{"formula": "Au₂Cs₅Cl₃", "sg": "P2/m", "xc": "HSE", "calculated band gap Eg [eV]": 2.6}
{"formula": "silver sulfide (Ag₂S)", "sg": "Cmcm", "lab value": "Ag2S (P21/c): volume 18.93 Å³/atom (diffraction)", "xc": "HSE", "average volume per atom [Å^3/atom]": 22}
{"formula": "BeNi₃H", "sg": "P4/mmm", "xc": "r²SCAN", "E_form [eV atom⁻¹]": -0.2}
{"formula": "PdZrSb", "sg": "Pnma", "xc": "r²SCAN", "spin polarization of the current (negative for minority spin) [%]": 0.0, "lowest plasma frequency ωp along any direction [eV]": 2.00, "largest plasma energy ħω_p along any direction [eV]": 2.87, "ρλ [10⁻¹⁶ Ω m²]": 28.4, "ρλ along the best axis [10⁻¹⁶ Ω m²]": 21.6, "resistivity–mean free path product along the least favorable axis [10⁻¹⁶ Ω m²]": 40.1}
{"formula": "BiRhLa", "sg": "F4̄3m", "xc": "r²SCAN+rVV10", "remark": "the magnetic order is undecided", "magnetic energy difference ΔE = E_other − EFM (lowest-energy other order) [meV per magnetic atom]": 1}
{"formula": "ordered Sn₀.₅Ge₀.₅PSe₃", "sg": "P1", "xc": "r²SCAN+rVV10", "E_form [eV atom⁻¹]": -0.2}
{"formula": "NaLaCd2O4", "sg": "C2/c", "xc": "r²SCAN, averaged at 300 K", "average effective mass of holes [m_0]": 1.80}
{"formula": "W₂TiB₄", "sg": "Immm", "xc": "GGA-PBEsol", "net magnetic moment μ [μB/atom]": 0.0}
{"formula": "Fe₃Mn₂B₄", "sg": "Immm", "xc": "r²SCAN", "net magnetic moment μ [μB/atom]": 1.4}
{"formula": "potassium bromate (KBrO₃)", "sg": "R3m", "lab value": "refractive index 1.599 (trigonal, at 589 nm, along c)", "xc": "r²SCAN, of the electrons alone, at long wavelengths", "refractive index": 1.674, "birefringence δ": 0.139}
{"formula": "cadmium oxalate (CdC₂O₄)", "sg": "P2₁/c", "xc": "r²SCAN+D4", "calculated direct gap Eg^dir [eV]": 3.87}
{"formula": "Hf2ON2", "sg": "Immm", "xc": "r²SCAN", "average volume per atom [Å^3/atom]": 14}
{"formula": "Sr2LaBiO6", "sg": "P21/c", "xc": "r²SCAN", "calculated density [g cm⁻³]": 6.47, "signed distance to the hull of all other phases (positive above) [meV atom⁻¹]": -16, "atomisation energy per atom [eV atom⁻¹]": 5.28}
{"formula": "ordered NaIn₀.₅Ga₀.₅O₂", "sg": "I4̄", "xc": "a calculation of effective masses (r²SCAN on HSE06's structure, without spin-orbit coupling)", "smallest principal effective mass of holes [m_0]": 1.54, "largest principal effective mass of holes [m_0]": 3.13, "splitting between the top two valence bands at the VBM [eV]": 0.17, "smallest splitting between the lowest and next conduction bands near the conduction band minimum [eV]": 4.58, "minimum energy spacing between the highest and second-highest valence bands near the band edge [eV]": 0.09}
{"formula": "LuRa₂SbO₆", "sg": "Fm3̄m", "xc": "HSE", "calculated direct gap Eg^dir [eV]": 5.00}
{"formula": "Al₆Pt₃Li₂", "sg": "P3̄m1", "xc": "GGA-PBEsol", "average volume per atom [Å^3/atom]": 15}